* hexagonal La2O3 in P-3m1: HISS elastic constant C44 68.07 GPa, Poisson's ratio ν_H in the Hill approximation 0.340, longitudinal wave speed c_L in a polycrystal 5.351 km/s, speed of sound (shear waves, polycrystal) 2.634 km/s, elastic Debye temperature θ_D 347.4 K [measured: Debye temperature 433 K]
* lithium iridium oxide (Li4IrO4) in I4/m, (1 0 1) slab, 9.8 Å film: HSE06 (remark: not the ground state) average nearest-neighbour interatomic distance 1.888 angstrom, film thickness measured between the outermost atomic centers 8.197 angstrom, shortest interatomic distance 1.857 angstrom
* AlZnPt2Co2Hf2 in P-4m2, Cu atom occupying a Zn lattice site, 1 in 4: PBEsol+DMFT long-time d-shell moment in the paramagnet (maximum over sites) 0.875 Bohr magnetons, instantaneous d-shell moment (maximum over sites) 1.549 Bohr magnetons
* YSbS3 in P21/m: PBEsol speed of sound (shear waves, polycrystal) 2.643 km/s, elastic Debye temperature θ_D 311.8 K
* WMo2Se3Te3 in Cm: rev-vdW-DF2 ΔH_f -0.40 eV atom⁻¹
* MoPt4Ni3 intermetallic in C2/m: r2SCAN electronic density of states near the Fermi level (within about 0.4 eV) 1.062 states/eV per atom, maximum local spin moment 0.968 Bohr magnetons
* Ga3N2P in C2: OFR2 calculated band gap 0.95 eV
* RuIr4 in I4/m, (100) surface, 15.1 Å film: r²SCAN+rVV10 work function φ 5.20 eV
* Ca2AgZn4Ge3 in P-4m2, neutral Ag-on-Zn antisite (site 3 of 3), 30-atom cell: r2SCAN average outward relaxation of the first-neighbor shell around the defect 0.095 angstrom, max. displacement of host atoms 0.134 angstrom
* Rb2HgGeSe4 in I-4, (100) surface, 3.9 Å film: mBEEF calculated minimum direct band gap 1.749 eV
* MnFeAs in P-62m, (10-10) surface, 21.4 Å film: PBEsol work function φ 4.28 eV
* barium niobium oxide (Ba5Nb4O15) in P-3m1, Au atom occupying a Nb lattice site (6-fold site), 1 in 4: SG4 (remark: doubtful) calculated widest gap in the density of states around E_F 1.599 eV [measured: undoped Ba5Nb4O15 (P-3m1): band gap 3.59 eV (powder, UV-vis diffuse reflectance)]